First-principles data

HfRhPb (Pnma), -0.75% uniaxial strain along [100] by MACE-MPA-0 (machine-learned potential) → volume 20.7 Å³/atom
CaNiO₂ (P4/mmm) by r2SCAN → volume 11.4 Å³/atom
CuCr₄AlSe₈ (F4̄3m), +2% uniaxial strain along [110] by PET-OMat-S (machine-learned potential) → volume 21.0 Å³/atom
Hf₂NbVN₄ (Cm) by PBEsol → volume 10.6 Å³/atom
AuGaGeSe₄ (I4̄) by vdW-DF-C09 → volume 25.0 Å³/atom
Ta₄Mo₃ (C2/m), -0.5% biaxial strain in the (001) plane by MACE-MPA-0 (machine-learned potential) → volume 16.9 Å³/atom
Cs3RhClF5 (Cm) by PBEsol → volume 26.9 Å³/atom
NpFe2Ge2 (I4/mmm) by LDA → volume 14.8 Å³/atom
LaNiO3 (R-3c) by PBEsol → volume 10.9 Å³/atom; vs expt.: volume = 11.25 Å³/atom (diffraction)
ReSTe (F4̄3m), +2% biaxial strain in the (111) plane by PBEsol → volume 21.6 Å³/atom; vs expt.: unstrained ReSTe (F-43m): volume = 21.11 Å³/atom (296 K, diffraction)
Ge₃Si₃C₂ (Pm), +1.5% biaxial strain in the (001) plane by PET-MAD-S 1.6 (machine-learned potential) → volume 16.5 Å³/atom
Ti2CuAl (Pmmm), at 8 GPa by PET-MAD-S 1.6 (machine-learned potential) → volume 14.0 Å³/atom